NbW5 (space group P4/mmm)
functional: RPA@r²SCAN
formation energy: -0.03 eV/atom

CuAg8 (space group C2/m), (100) plane strained biaxially by +4.5%
functional: r2SCAN
volume: 17.5 Å³/atom

tetragonal HfSrO3
functional: PBEsol
density: 7.763 g/cm³
mean distance to the nearest neighbour: 2.170 Å
lattice constant a: 5.708 Å
lattice constant c: 8.250 Å
mean distance from the Hf site to its 6 nearest neighbours: 2.065 Å
measured: HfSrO3 (perovskite): density 7.74 g/cm³ (from unit-cell volume)

Al5Ni2Co2Rh (space group P4/mmm)
functional: TM
remark: doubtful: the cell isn't fully relaxed
density of states within about 0.2 eV of the Fermi level: 0.506 states/eV per atom

BiScO4 (space group Cmmm), (010) plane strained biaxially by +0.5%
functional: HSE06
calculated band gap: 1.78 eV

Ru4Co8Nb3Hf (space group Pm-3m)
functional: HSE06
net magnetic moment: 1.19 μB/atom

Tl2BaSe2O8 (space group R-3m), sheared by +3.6% between the [0001] and [11-20] axes
functional: r2SCAN
mean electron effective mass: 0.61 m_e

CdAl7Ir2Ca2 (space group P2/m)
functional: PBEsol
calculated band gap: 0.00 eV

Zn3Sr2BaO6 (space group C2)
functional: PBEsol
calculated smallest direct gap: 2.245 eV

C12H12F4CuN2 (space group P-1)
functional: HSE06+D3(BJ)
volume: 9.3 Å³/atom

ordered Zr0.25Ti1.75N (space group Amm2), uniaxial strain ε = +2.4% along [100]
functional: PBEsol
volume: 12.7 Å³/atom

W2Si (space group P-31m), +2% (0001) biaxial strain, out-of-plane dimension fixed
functional: r2SCAN
mean distance to the nearest neighbour: 2.448 Å
shortest distance from W to its first shell of neighbours: 2.418 Å
longest distance from W to its first shell of neighbours: 2.516 Å

Ni9Pt2Ge (space group I4/mmm), I4/mmm ordering, 56% unlike pairs
functional: r2SCAN
formation energy: -0.12 eV/atom

MoV2O6 (space group P-31m)
functional: r²SCAN+SOC
density of states within about 0.2 eV of the Fermi level: 0.270 states/eV per atom
largest spin moment on one atom: 1.459 μB
largest orbital moment on one atom, in size: 0.058 μB

Ga3In3PSb5 (space group Pmm2), -3.6% (001) biaxial strain, out-of-plane dimension fixed
functional: HSE06
calculated band gap: 0.00 eV

C14H4S12 (space group P-1), under 6 GPa
functional: r²SCAN+D3(BJ)
remark: without LO-TO splitting
highest zone-center phonon frequency: 3201 cm-1

ordered Cd0.2Hg0.8Se (space group I-4), (001) plane strained biaxially by -3%
functional: r2SCAN
volume: 29.0 Å³/atom

Ir3Mn2Cr (space group Amm2)
functional: PBEsol
density of states within about 0.2 eV of the Fermi level: 0.829 states/eV per atom

Ba2Si3O8 (space group P21), -0.75% biaxial strain in the (001) plane
functional: HSEsol+SOC
calculated smallest direct gap: 6.203 eV

Sc2RuPt (space group Fm-3m)
functional: OFR2
density of states within about 0.2 eV of the Fermi level: 0.279 states/eV per atom
mean Fermi velocity: 5.287 10⁵ m/s

SiO2 (space group P42/mnm), cell parameters taken from GeO2
functional: PBEsol
mean distance to the nearest neighbour: 1.863 Å
mean distance from the Si site to its 6 nearest neighbours: 1.893 Å

ordered Cu2Cd0.5Hg0.5Br4 (space group Amm2)
functional: PBEsol
calculated smallest direct gap: 0.251 eV

Ti2Mn2Pd2AlGe (space group P-4m2)
functional: PBEsol
formation energy: -0.45 eV/atom

RuAl2 (space group Pnma)
functional: HSE06
calculated band gap: 0.00 eV
measured: RuAl2 (Fddd): band gap 0.3 eV (polycrystal, 95% dense, Arrhenius fit of resistivity above 500 K)

NiLi2Br5 (space group Cm), +1.6% (010) biaxial strain, out-of-plane dimension fixed
functional: PBEsol
remark: doubtful: the gap is so narrow that the bands may be inverted
mean electron effective mass: 0.54 m_e

InGa2Al3P6 (space group R3), on the lattice of InGa2Al3As6
functional: PBEsol
elastic constant C33: 118.4 GPa
elastic constant C44: 35.14 GPa
Poisson's ratio (Hill average): 0.166
longitudinal speed of sound in a polycrystal: 5.798 km/s
transverse speed of sound in a polycrystal: 3.670 km/s
elastic Debye temperature: 418.9 K

Au9CuAg2 (space group C2/m)
functional: r2SCAN
shortest distance from Ag to its first shell of neighbours: 2.882 Å
longest distance from Ag to its first shell of neighbours: 2.912 Å

InAl2B2As5 (space group C2), Cm order with 53% unlike pairs
functional: r2SCAN
energy relative to the Cm order with 37% unlike pairs: -5.346 meV/atom

Mg2GaZr (space group I4/mmm)
functional: PET-OMAD-S (machine-learned potential)
remark: without LO-TO splitting
highest zone-center phonon frequency: 300 cm-1

NbMoO5 (space group Pmma)
functional: rMS-RPBEl
density of states within about 0.4 eV of the Fermi level: 0.272 states/eV per atom

HfWTi3C5 (space group R3m), at 4 GPa
functional: MS0
volume: 10.5 Å³/atom

OsNb3Zr (space group R3m)
functional: LDA
calculated band gap: 0.00 eV